## RbAgO (No. 139)
DFT (r2SCAN) results
remark: without LO-TO splitting
highest zone-center phonon: 500 cm-1

## chalcopyrite copper aluminum ditelluride
HSE06 with spin-orbit coupling where it matters, at 300 K results
density-of-states mass of the electrons in HSE06: 1.01 mₑ

## Zr4CN (Imma)
DFT (r2SCAN) results
calculated band gap: 0.00 eV

## NdNiGe2 (No. 63)
DFT (r2SCAN) results
mean ε2 of the transitions between bands from 800 to 2500 nm: 23.7
mean absorption of a small sphere in water from 700 to 1350 nm: 6.7 μm² per μm³
mean absorption of a small sphere in water from 400 to 700 nm: 15.2 μm² per μm³

## ordered VW0.5Mo0.5 (No. 216)
DFT (r2SCAN) results
shear modulus: 64 GPa
Young's modulus: 176 GPa

## TiTa3B4 (No. 25)
DFT (r2SCAN) results
formation energy: -0.91 eV/atom

## GaSiS3(10-13) slab (No. 162)
r2SCAN+rVV10 results
surface energy: 0.27 J/m2

## Fe4Al3Si (I4/mmm)
r2SCAN, from the optical spectrum results
plasma energy of the free electrons: 4.61 eV

## Sc5O6(10-1) slab (No. 12)
DFT (r2SCAN) results
surface energy: 1.12 J/m2

## Nb2Si(111) slab (No. 140)
DFT (r2SCAN) results
surface energy: 2.55 J/m2

## Fe5Co4 (No. 139)
DFT (r2SCAN) results
volume: 11.5 Å³/atom

## YZr4N4 (C2/m)
DFT (PBEsol) results
logarithmic mean energy of the phonons that couple: 30.9 meV
London penetration depth without defects: 63 nm
coherence length without defects: 134 nm
spread of the superconducting gap over the Fermi surface: 56 %
product of λ and the phonons' mean square energy: 837 meV²

## monoclinic Cu2GeS3 (Cc)
DFT (r2SCAN) results
electronic permittivity: 11.52
lowest optical vibration: 68 cm⁻¹
highest vibration at Γ, with the longitudinal shift: 408 cm⁻¹
largest principal refractive index: 3.53
mean Born charge of Ge: 3.06 e

## Sr5Cr5O14 (No. 166)
r2SCAN+U results
magnetic moment: 0.00 μB/atom

## LaCuSi (No. 194)
DFT (r2SCAN) results
volume: 21.5 Å³/atom
lab value: volume 21.41 Å³/atom (diffraction)

## ThRe2Al2B (P4/mmm)
DFT (r2SCAN) results
shear modulus: 98 GPa
Young's modulus: 249 GPa

## TiNiSb (No. 216)
DFT (PBEsol) results
shear modulus: 64 GPa
Young's modulus: 168 GPa

## La2MgO4 (No. 64)
hybrid DFT (HSE06) results
volume: 13.7 Å³/atom

## ScAuSi (No. 187)
DFT (r2SCAN) results
formation energy: -0.81 eV/atom

## Zn3MnS4 (No. 121), temperature: 300
Boltzmann equation in r2SCAN+rVV10 results
mean width of the phonons, as a share of their frequency, at 300 K by the Boltzmann equation in r2SCAN: 1.63 %
share of the lattice thermal conductivity that is tunnelling between modes at 300 K by the Boltzmann equation in r2SCAN: 0.76 %

## Rb2Se5 (No. 19)
r2SCAN+rVV10 results
shear modulus: 8 GPa
Young's modulus: 22 GPa

## Ga4GeSb2Te (No. 121)
hybrid DFT (HSE06) results
magnetic moment: 0.00 μB/atom

## anti-PbCl2-type cesium selenide
AMSET (on r2SCAN's bands) results
mobility of electrons in the photodiode: 24.9 cm²/(V s)
mobility of holes in the photodiode: 1.0 cm²/(V s)

## SrY2O4 (Pnma)
DFT (r2SCAN) results
density: 5.35 g/cm³
energy above competing phases: -11 meV/atom
cohesive energy: 6.68 eV/atom
lab value: density 5.28 g/cm³ (ceramic, 298 K, bulk density of sintered sample, 98.8% dense)

## Tm3CS2 (No. 71)
DFT (r2SCAN) results
remark: 4f levels left out
calculated band gap: 0.00 eV

## Na6MgCl8 Suzuki phase
DFT (r2SCAN) results
lattice thermal conductivity in its best direction at 300 K by the Boltzmann equation in r2SCAN: 1.62 W/(m K)
rise in the lattice thermal conductivity in r2SCAN at 300 K with one isotope of each element: 0.57 %

## trigonal V6C5
r2SCAN, from the optical spectrum results
plasma energy of the free electrons: 2.18 eV

## Cu2MgSiSe2S2 (No. 5)
DFT (r2SCAN) results
density: 4.13 g/cm³
energy above competing phases: 22 meV/atom
cohesive energy: 3.88 eV/atom

## AgZnInTe3 (No. 8)
QSGW with the vertex results
band gap by QSGW with the vertex: 1.27 eV
least direct gap by QSGW with the vertex: 1.27 eV

## GdRhTe (No. 216), temperature: 300
hybrid DFT (HSE06) results
remark: without scattering by spins, k-mesh untested
lattice thermal conductivity in its best direction at 300 K by the Boltzmann equation in HSE06: 6.02 W/(m K)
mean lattice thermal conductivity with one isotope of each element at 300 K by the Boltzmann equation in HSE06: 6.16 W/(m K)
lattice thermal conductivity along a at 300 K by the Boltzmann equation in HSE06: 6.02 W/(m K)
lattice thermal conductivity along b at 300 K by the Boltzmann equation in HSE06: 6.02 W/(m K)
lattice thermal conductivity along c at 300 K by the Boltzmann equation in HSE06: 6.02 W/(m K)

## TiV2C (No. 63)
DFT (r2SCAN) results
density: 5.87 g/cm³
energy above competing phases: 85 meV/atom
cohesive energy: 5.85 eV/atom
states at Fermi level: 0.69 per eV per atom

## In3AsSe3(11-20) slab (No. 160)
r2SCAN+rVV10 results
ionization potential: 4.85 eV